DFT results

[PBE] (11-20)-oriented Li2CuAlAs2 surface (R3m), 8.3 Å thick layer (remark: doubtful: it includes the strain energy of another functional's geometry): surface energy = 0.5 J m-2
[PBE] GaTaO4 (Cmc21): electron band mass = 0.67 m0
[PBE] (110)-oriented MgSnS2 surface (P4/mmm), 11.2 Å thick layer: average nearest-neighbor distance = 2.599 angstrom, slab thickness between the outermost nuclei = 8.690 angstrom, shortest interatomic distance = 2.496 angstrom
[PBEsol] (110)-oriented tetragonal zircon BiVO4 surface (I4_1/amd), 10.5 Å thick layer (remark: doubtful: it includes the strain energy of another functional's geometry): surface energy = 0.5 J m-2
[PBE0@PBE] ZrGeO4, (001)-oriented film, roughly 10 Å in thickness, outermost O sites occupied by S: CBM depth below vacuum = 3.9 eV
[HSE06+D3(BJ)] MgZnBr4 (P2/m), 2D slab, 2-layer: calculated lowest direct band-gap energy E_dir = 4.859 eV
[r2SCAN] (100)-oriented CsCNS surface (Pnma), 15.9 Å thick layer: average nearest-neighbor distance = 1.791 angstrom, slab thickness between the outermost nuclei = 15.70 angstrom, shortest interatomic distance = 1.184 angstrom
[PET-OMat-S (machine-learned potential)] (100)-oriented CaFeCoP2 surface (I-4m2), 3.8 Å thick layer: surface energy = 1.4 J m-2
[PBEsol] CuAu-ordered Ga2SbAs (P-4m2): theoretical density = 5.419 g/cm3, average nearest-neighbor distance = 2.531 angstrom, average distance from Sb to its 4 nearest neighbors = 2.614 angstrom, average distance from As to its 4 nearest neighbors = 2.503 angstrom
[PBE] PtGa, (001) film, about 8 Å thick, with Co for the outermost Pt: work function = 4.7 eV
[PBE] Nb2MoCN2 (P-6m2), (11-20) surface, 4.4 Å film: DOS within ~0.2 eV of E_F = 0.794 states/eV per atom
[PBE] AgCuS (Pnma), Mg replacing Cu (Mg(Cu)), sublattice concentration 1/8: unit-cell parameter a = 8.734 angstrom, cell parameter along the b axis = 3.989 angstrom, c-axis length = 6.677 angstrom, mean dopant-site bond length (CN = 3) = 2.436 angstrom, per-atom volume change ΔV/V_0 = 4.419 %
[LDA] Sn3GeSi2N8 (Pm), B replacing Si (B(Si)) (site 1 of 2), sublattice concentration 1/4: substitution energy E_sub = 3.0 eV
[MACE-MPA-0 (machine-learned potential)] Pr2SnGe2 (P4/mbm): V/N = 26 Å³/atom
[revPBE] GaP, (0001)-oriented film, roughly 13 Å in thickness, outermost Ga sites occupied by Al: DOS within ~0.2 eV of E_F = 0.646 states/eV per atom
[optB88-vdW] SnO (Pmn21), sheet, 1 layer: cleavage energy E_cl = 0.3 J m-2
[PBE+D3(BJ)] MoReS4 (P-1), P substituting for S (site 3 of 4), 1 in 16: unit-cell parameter a = 3.114 angstrom, cell parameter along the b axis = 5.413 angstrom, c-axis length = 12.42 angstrom, mean dopant-site bond length (CN = 3) = 2.434 angstrom, per-atom volume change ΔV/V_0 = -0.718 %
[LDA] (11-20)-oriented PbSiC2 surface (P3m1), 3.4 Å thick layer: CBM depth below vacuum = 4.5 eV
[PBEsol] Hf3ZrS4Se4 (P3m1), sheet, 2 layers: calculated lowest direct band-gap energy E_dir = 0.565 eV
[HSE06] In3AlGa2Se3Te3, 2D slab (remark: doubtful): CBM depth below vacuum = 4.0 eV
[r2SCAN] ZrSeS2, vanadium replacing Zr (next to 4 S and 4 Se) in a sheet, sublattice concentration 1/8: calculated largest spacing between adjacent energy levels near the Fermi level = 1.182 eV, calculated occupied-unoccupied gap = 1.182 eV
[PBEsol] In4GaAlAs2P4 (Cm): calculated bandgap energy = 0.3 eV
[PBE] rutile-type ZrO2: V/N = 13 Å³/atom [experimental value: ZrO2 (P21/c): volume 11.72 Å³/atom (diffraction)]
[PBEsol] (100)-oriented SiO2 surface (I4_1/amd), 7.1 Å thick layer (remark: doubtful: it includes the strain energy of another functional's geometry): surface energy = 1.3 J m-2 [experimental value: SiO2 (amorphous): mean surface energy 0.259 J/m² (296 K, heat of solution)]
[EAM (force field)] WPt (Pmma), (001) surface, 19.9 Å film: surface energy = 1.9 J m-2
[PBE] MnB2 (P6/mmm), neutral Mn vacancy (V(Mn)), 24-atom simulation cell (remark: not the ground state): average outward relaxation of the first-neighbor shell around the defect = -0.034 angstrom, maximum atomic displacement in the host lattice = 0.042 angstrom
[HSE06@PBE] (010)-oriented NaBiS2 surface (Fdd2), 8.7 Å thick layer: calculated lowest direct band-gap energy E_dir = 1.325 eV [experimental value: NaBiS2 (alloy, Fm-3m): band gap 1.4 eV (nanostructure, optical absorption)]
[PBEsol] Ga3PAs2 (P3m1), (11-20) surface, 7.9 Å film: surface energy = 0.7 J m-2
[PBEsol] (100)-oriented LaNi2Si2 surface (I4/mmm), 8.2 Å thick layer: surface energy = 1.6 J m-2
[PBE+D3(BJ)] TaWS4 (P-3m1), neutral W vacancy (V(W)), 36-atom simulation cell: average outward relaxation of the first-neighbor shell around the defect = 0.024 angstrom, maximum atomic displacement in the host lattice = 0.320 angstrom
[RPBE] InN, (11-20)-oriented film, approximately 7 Å thick: ionization potential (IP) = 5.2 eV
[BLYP] Cu2Ag2SO (Cmm2): hole eff. mass (directional harmonic avg.) = 0.542 m0, highest phonon frequency at q = 0 for the cell used in the calculation = 554.9 cm⁻¹